Simulation summary

Task: estimate the BEEF-vdW result for cubic lithium hydride (LiH) (Fm-3m).
Answer: heat of formation -0.4 eV atom⁻¹
Experiment gives it a formation enthalpy of -91 kJ/mol (300 K, NIST-JANAF thermochemical tables).

Q: What does HSEsol give for ferroelectric sodium nitrite?
A: The mean atomic volume is 13 Å^3/atom.
In experiments on NaNO2 (Imm2), the volume is 13.00 Å³/atom (30 K, diffraction).

Q: What does rVV10 give for orthorhombic lithium thiogermanate (Li4GeS4) (Pnma)?
A: The calculated energy band gap is 2.2 eV.
As measured, Li4GeS4 (Pnma) has a band gap of 4.13 eV (orthorhombic).

Task: estimate the r2SCAN+D3 result for zincblende aluminum antimonide.
Answer: mean atomic volume 29 Å^3/atom
Experimentally, it has a volume of 28.86 Å³/atom (diffraction).

Q: What does BEEF-vdW give for orthorhombic BaNaO9P3 (P212121)?
A: The mean atomic volume is 15 Å^3/atom.
When BaNaO9P3 (P212121) is measured, the volume is 14.02 Å³/atom (diffraction).

Task: estimate the SCAN result for orthorhombic BiErO9W2 (Pnma).
Answer: lattice parameter a 31.710 Å, unit-cell parameter b 5.603 Å and unit cell dimension c 3.940 Å
In the lab, BiErO9W2 (Pnma) shows a = 32.112, b = 5.64, c = 3.958 Å (293 K, diffraction, on the paper's own axes).

Q: What does r2SCAN0 give for cubic strontium hexaboride (SrB6) (Pm-3m)?
A: The calculated minimum vertical gap between the valence and conduction bands is 1.13 eV.
As measured, SrB6 (Pm-3m) has a band gap of 1.15 eV (cubic hexaboride, single crystal, ARPES).

Task: estimate the PBE0 result for m-lithium zirconate.
Answer: calculated minimum vertical gap between the valence and conduction bands 6.35 eV
In the lab, it shows a smallest direct gap of 5.5 eV (powder, UV-vis diffuse reflectance).

Task: estimate the PBEsol result for orthorhombic gadolinium manganite (GdMnO3) (Pnma).
Answer: mean atomic volume 11 Å^3/atom
As measured, it has a volume of 11.59 Å³/atom (diffraction).

Task: estimate the r2SCAN+rVV10 result for orthorhombic bismuth selenoiodide (BiSeI) (Pnma).
Answer: lattice parameter a 8.795 Å, unit-cell parameter b 4.226 Å and unit cell dimension c 10.663 Å
In the lab, it shows a = 8.697, b = 4.221, c = 10.574 Å (293 K, diffraction, on the paper's own axes).

Task: estimate the LDA result for cubic AgY (Pm-3m).
Answer: lattice parameter a 3.539 Å
As measured, it has a = 3.619 Å (300 K).

Q: What does DD-RSH-CAM with spin-orbit coupling give for tetragonal lanthanum oxychloride (based on the r2SCAN crystal structure)?
A: The calculated energy band gap is 6.9 eV.

Task: estimate the BLYP result for bixbyite-type thulium(III) sulfide.
Answer: lattice parameter a 12.731 Å
Measurements on it find a = 12.489 Å (diffraction).

Task: estimate the HSEsol result for BaMnO3 (P63mc).
Answer: spin moment per Mn atom 2.49 μ_B
Experimentally, BaMnO3 (hexagonal, P63/mmc) has an ordered moment of 3 μB (for Mn, 1.8 K).

Q: What does PBE+D3 give for filled skutterudite P12PrRu4 (remark: 4f moments left out)?
A: The net magnetization is 0.0 Bohr magnetons per atom.

Q: What does B3LYP give for monoclinic Ba2O8V2Zn (P21/c)?
A: The calculated minimum vertical gap between the valence and conduction bands is 5.42 eV.